Computed values

[GLLB-SC] GaAl7P2As6 (Pm): m_h* (harmonic average over directions) = 0.297 m_e
[r2SCAN] Bi2O2ClBr, sheet, -2% biaxial strain in its plane: ionization potential (IP) = 7.5 eV
[PBEsol] Ru8Ga (I4/mmm, no. 139): bulk modulus K = 296 GPa
[r2SCAN] LaCu2Ga2 (P4/nmm): volume per atom = 18 Å³ per atom
[r2SCAN+rVV10] H4ZnO2F2 (C2/m, no. 12): mass per unit volume = 3.224 g/cm³, average nearest-neighbor distance ⟨d_NN⟩ = 1.247 Å, cell length a = 6.253 Å, cell parameter along the b axis = 7.525 Å, cell parameter along the c axis = 3.110 Å, lattice angle β of the conventional cell = 101.1 degrees
[r2SCAN+D4+SOC] C8H8Br4 (P21/c, no. 14), under biaxial strain of +2.25% in the (001) plane, other dimensions fixed: theoretical energy band gap = 3.6 eV
[LDA] CaPbTl2Se2I2 (R3m, no. 160), in the unit cell of CaPbTl2Se2Br2: theoretical energy band gap = 0.9 eV
[MEAM (force field)] Fe3MnNi8 (C2/m, no. 12): lowest zone-center optical phonon frequency (negative if imaginary) = 115.8 cm-1
[r2SCAN] YLiO2 (P63/mmc, no. 194): electron effective mass m* = 0.53 m_e
[HSE06] ZnSe (P42/mnm), -0.75% biaxial strain in the (100) plane: theoretical energy band gap = 2.5 eV [measured: unstrained ZnSe (F-43m): band gap = 2.8 eV (0 K)]
[SCAN] Cs3Ag2I (P4/mmm, no. 123) (remark: doubtful: it includes the strain energy of another functional's geometry): formation energy per atom = -0.6 eV/atom
[PBEsol] HfPtGe (P63mc, no. 186) (remark: without LO-TO splitting): maximum zone-center phonon frequency (no LO-TO splitting) = 219 cm-1
[HSE06] Mg3Cd2ZnTe6 (P-4m2, no. 115), +1.5% axial strain in the [001] direction: theoretical direct band gap = 2.307 eV, E(ε) − E(0) = 0.583 meV atom⁻¹, applied uniaxial stress (σ > 0 for tension) = 0.413 GPa
[PBE0] matlockite-type BaFBr: theoretical direct band gap = 6.764 eV [measured: optical gap = 7.6 eV (excitation spectrum threshold)]
[r2SCAN] BaYRe4P4 (P4/mmm, no. 123), at p = 3 GPa: volume per atom = 18 Å³ per atom
[LDA] Pb3CdSe4 (P4/mmm, no. 123): formation energy per atom = -0.5 eV/atom
[PBEsol] UAu2Si2 (I4/mmm, no. 139): net magnetization = 0.0 μ_B/atom
[vdW-DF-cx] Nb3Mn5Co3Ga (P3m1, no. 156): density of states N(E) averaged over approximately E_F ± 0.4 eV = 1.211 states/eV per atom
[LDA] B5AlP5As (P3m1, no. 156) (remark: doubtful: it includes the strain energy of another functional's geometry): formation energy per atom = -0.2 eV/atom
[PBEsol] YBi (Pm-3m): volume per atom = 28 Å³ per atom
[HSE06] ZrNbMo2Si2 (Pmn21, no. 31): volume per atom = 16 Å³ per atom
[MS-B86bl] NiSiS (Pca21, no. 29), in the unit cell of PtSiS: theoretical direct band gap = 0.885 eV
[r2SCAN] Ca3NiVO6 (R-3c, no. 167): density of states N(E) averaged over approximately E_F ± 0.4 eV = 0.307 states/eV per atom, electron spin polarization in an energy window around E_F = 65.98 %, maximum local spin moment = 1.594 μ_B
[PBEsol] In2Au4BiSb (Amm2), +1.6% uniaxial strain along [010]: volume per atom = 22 Å³ per atom